Calculated properties

compound; symmetry; case; measured; theory; remark; result
Hf2CN; C2/m, No. 12; -1% axial strain in the [100] direction; -; DFT (PBEsol); -; "near-Fermi-level density of states (DOS, window half-width ≈ 0.4 eV) 0.203 states/eV per atom; ΔE vs. the undeformed cell 1.807 meV/atom; uniaxial stress (+ tensile, − compressive) -4.476 GPa"
AlNaAsI; Fmmm, No. 69; -0.5% biaxial strain parallel to (010); -; MACE-MPA-0+D3(BJ) (machine-learned potential); -; cell volume per atom 25.7 Å³/atom
Ga2InN3; I-4m2, No. 119; +2% axial strain in the [001] direction; -; DFT (LDA); -; calculated lowest direct bandgap 0.634 eV
face-centered cubic Nb; -; -; Nb (bc cubic, Im-3m): density = 8.57 g/cm³ (293 K); DFT (PBEsol); doubtful; calculated density 8.528 g/cc
MgZrN2; Ima2; -; -; DFT (PBEsol); -; cell volume per atom 17.3 Å³/atom
4H-Ge; P6_3/mmc, No. 194; (0001) biaxial strain, ε∥ = +2%, ε⊥ = 0; -; Tersoff (force field); -; lowest Γ-point phonon frequency excluding acoustic modes (imaginary reported as negative) 72.93 cm-1
ReMoS2Se2; P-6m2, No. 187; -; -; DFT (r2SCAN); doubtful: it includes the strain energy of another functional's geometry; formation energy from the elements -0.54 eV per atom
SnPb2Hg; Cm, No. 8; P = 1.5 GPa; -; DFT (PBEsol); -; "distance from lead to the furthest atom in its first coordination sphere 3.501 Å; volume strain εV -2.784 %"
hcp Fe; -; +2.25% biaxial strain parallel to (10-10); unstrained Fe (Im-3m): volume = 11.73 Å³/atom (diffraction); EAM (force field); -; cell volume per atom 11.5 Å³/atom
InNaO; F-43m, No. 216; -; -; DFT (PBE); -; formation energy from the elements -0.62 eV per atom
CdRbF3; Pm-3m, No. 221; lattice parameters set to CsCdF3 values; -; PBE+D4; doubtful; hole effective mass (harmonic mean over directions) 1.021 m₀
ScInAl2N4; I-4; -1% biaxial strain in the (001) plane; -; PET-OMAD-S (machine-learned potential); -; "ΔE vs. the undeformed cell 1.434 meV/atom; average in-plane stress (σxx + σyy)/2 (tensile > 0) -1.842 GPa"